HSE gives boron nitride (P-6m2) a computed E_gap of 5.7 eV. Measurements on it find an optical gap of 6.04 eV (deep-UV cryogenic micro-photoluminescence of the exciton). HSE06@PBE gives a sheet of BiSb5Se3Te6 (Cm) (1 layer) a computed minimum vertical band gap of 1.291 eV. GGA-PBE predicts that Sc5In2N7 (C2/m) has an a-axis lattice constant of 10.65 Å, a cell length b of 3.242 Å and a unit cell dimension c of 9.713 Å. SCAN predicts that the As2Be2Ca (11-20) surface (P-3m1) (film 11.4 angstroms in thickness) has a computed E_gap of 1.3 eV.